DFT results

| Compound | Symmetry | System | measured | Functional | Remark | Result |
|---|---|---|---|---|---|---|
| Cu6YO8 | Fm-3m, no. 225 | - | - | r2SCAN+D3(BJ)-ATM | - | DOS near EF (about ±0.4 eV) 0.432 states/eV per atom |
| BeCa2N2 | I4/mmm, no. 139 | (100) face, slab thickness = 3.5 Å | - | HSE06 | - | computed direct gap Eg,dir 0.857 eV |
| SrSO2 | Aea2 | - | - | MS1 | - | E_f -2.0 eV atom⁻¹ |
| GaPd2Sc2 | Immm, no. 71 | - | - | PBEsol | without LO-TO splitting | ω_max(Γ) 257 cm-1 |
| SnPbSSe | Pm, no. 6 | sheet, thickness 1 layer | - | r2SCAN+rVV10 | - | computed direct gap Eg,dir 1.394 eV |
| HgCu2GeS2Se2 | Fmm2, no. 42 | (110) face, slab thickness = 8.4 Å | - | r2SCAN | - | E_vac − EF 5.6 eV |
| InZn3Ca4 | I4/mmm, no. 139 | neutral Ca_In, 32 atoms/cell | - | r2SCAN | - | average outward breathing displacement of the defect's nearest neighbours 0.154 Å; largest displacement of a host atom 0.221 Å |
| Ni2La2GeSi | P4mm, no. 99 | neutral Ni_Ge, 24 atoms/cell | - | HSE12 | - | DOS near EF (about ±0.4 eV) 0.479 states/eV per atom |
| LaPTe | Pnma, no. 62 | (010) face, slab thickness = 10.1 Å | - | r2SCAN | - | mean nearest-neighbour (NN) spacing 2.770 Å; extent of the slab's atomic coordinates along the surface normal 8.928 Å; shortest interatomic distance d_min 2.166 Å |
| InRu2Hf | P4/mmm, no. 123 | neutral V_Hf, supercell size: 32 atoms, reference: pure elements | - | PBEsol | - | ΔEf 5.4 eV |
| Bi3Sb3S2Te7 | P1, no. 1 | sheet, 2L | - | HSE06+D3 | - | computed direct gap Eg,dir 1.042 eV |
| Ta4N5 | - | (100) film, ~14 Å thick, outermost N replaced by O | - | PBEsol | - | mean nearest-neighbour (NN) spacing 2.060 Å; height difference Δz between the highest and lowest atoms 12.92 Å; separation between a replacement atom and the closest atom in the rest of the thin film 2.143 Å |
| Cu4RuY5 | P4/mmm, no. 123 | - | - | r2SCAN | - | average volume per atom 21 A^3/atom |
| Ru4Nb3Ta | P4/mmm, no. 123 | (110) face, slab thickness = 8.6 Å | - | PBEsol | - | γ_surf 2.6 J/m² |
| rhombohedral In2O3 | - | Te_In, 1 in every 16 substituted | undoped In2O3 (corundum (α), R-3c): optical gap 3.7 eV | PBEsol | - | computed largest Eg near the Fermi energy 0.904 eV; computed ε(lowest unoccupied) − ε(highest occupied) 0.000 eV |
| B2NP | P-4m2, no. 115 | (100) face, slab thickness = 7.2 Å | - | LDA | - | computed band gap 0.0 eV |
| HfN | P63/mmc | (10-10) surface, 13.5 Å film | bulk HfN (Fm-3m): band gap 0 eV (a metal, no gap) | HISS | - | computed band gap 0.0 eV |
| InAgSe2 | R3m, no. 160 | (11-20) face, slab thickness = 4.3 Å | - | r2SCAN+D3(BJ) | - | ionization potential 6.0 eV |
| PtSi2 | Pnnm, no. 58 | Ir_Pt, 1 in every 8 substituted | - | HSE06 | - | DOS near EF (about ±0.4 eV) 0.252 states/eV per atom |
| Cd2Zn3O5 | R-3m | In substituting for Cd, 1 in 8 | Cd0.4Zn0.6O (alloy, wurtzite, P63mc): optical gap 2.95 eV (direct, electrodeposited polycrystalline film, optical transmission) | HSE06 | - | computed largest Eg near the Fermi energy 1.280 eV; computed ε(lowest unoccupied) − ε(highest occupied) 0.000 eV |
| Al3Ga4InP8 | P-42m, no. 111 | Sb_P (next to 1 Al, 2 Ga and 1 In), 1 in every 16 substituted | - | LDA | doubtful: it includes the strain energy of another functional's geometry | substitution energy E_sub 1.1 eV |
| WTaS4 | P-6m2, no. 187 | - | - | LDA | - | DOS near EF (about ±0.4 eV) 0.348 states/eV per atom |
| TaCaNO2 | Pmc2_1, no. 26 | - | - | r2SCAN | - | Hill shear modulus 90.02 GPa; Young's modulus (Voigt–Reuss–Hill average) 227.3 GPa; Voigt-Reuss-Hill Poisson ratio ν_VRH 0.263; longitudinal sound velocity vl (polycrystalline) 6.316 km s⁻¹; speed of sound (shear waves, polycrystal) 3.583 km s⁻¹; elastic Debye temperature θD 509.0 K |
| Au2NpSi2 | I4/mmm, no. 139 | (100) face, slab thickness = 4.2 Å | - | r2SCAN | - | DOS near EF (about ±0.2 eV) 0.324 states/eV per atom; spin polarization near EF 24.49 %; largest local spin magnetic moment μ_spin 3.920 μB |
| SbVO4 | I41md | neutral O vacancy (next to 1 Sb and 2 V), 24-atom cell | - | r2SCAN-L | - | total magnetic moment per cell 8 μB; largest local spin magnetic moment μ_spin 1.839 μB |
| VNa2KO4 | I-42m, no. 121 | - | - | HSE06 | - | computed direct gap Eg,dir 5.665 eV; hole eff. mass (directional harmonic avg.) 3.979 m0 |
| Fe8Si | I4/mmm, no. 139 | (101) face, slab thickness = 12.5 Å | - | r2SCAN | doubtful: this method may have relaxed the cell to another structure than the given one | γ_surf 2.6 J/m² |
| Pb5S4Se | I4/m, no. 87 | (100) face, slab thickness = 9.4 Å | - | HSE06 | - | ionization potential 4.9 eV |
| CuSc4Te | P2_1/m, no. 11 | S_Te, 1 in every 4 substituted | - | HSE06 | - | substitution energy E_sub -0.5 eV |
| PtSn2S4Se2 | Cm, no. 8 | sheet, thickness 1 layer | - | GLLB-SC | - | CBM effective mass 0.84 m0 |
| Pd3RhZr8 | P4/mmm, no. 123 | Cd_Pd (site 2 of 2), 1 in every 12 substituted | - | PBEsol | - | DOS near EF (about ±0.4 eV) 0.768 states/eV per atom |
| ZnCdSe2 | Pmn2_1, no. 31 | neutral V_Se (next to 3 Cd and 1 Zn), supercell size: 32 atoms, reference: pure elements | - | HSE06 | doubtful: it includes the strain energy of another functional's geometry | ΔEf 2.5 eV |